DFT results

Crystal	Space group	experiment	Functional	Mean atomic volume [Å³ per atom]
AgCuF3	P-1	-	r²SCAN	12.4
Cu3N	Pm-3m	volume = 13.87 Å³/atom (diffraction)	r²SCAN	13.6
H6IrMgRh	I4mm, #107	-	GGA-PBEsol	8.6
CsHoS2	P63/mmc, #194	-	r2SCAN+rVV10	28.2
NiSiY	P4/nmm, #129	-	r²SCAN	17.7
ReRhTa2	Fm-3m, #225	-	r²SCAN	16.1
Cu5Ti2I13	P1	-	r2SCAN+rVV10	30.8
AlRbSb2	P-421m, #113	-	r2SCAN+rVV10	39.1
GdSb2	Cmce	-	r2SCAN+rVV10	27.9
Lu2Mn2O5	Cmcm, #63	-	r2SCAN+U	12.1
KHgAs	P63/mmc	volume = 29.24 Å³/atom (diffraction)	GGA-PBE	31.5
FeH2MnO4	Fdd2, #43	-	PBE+U	8.7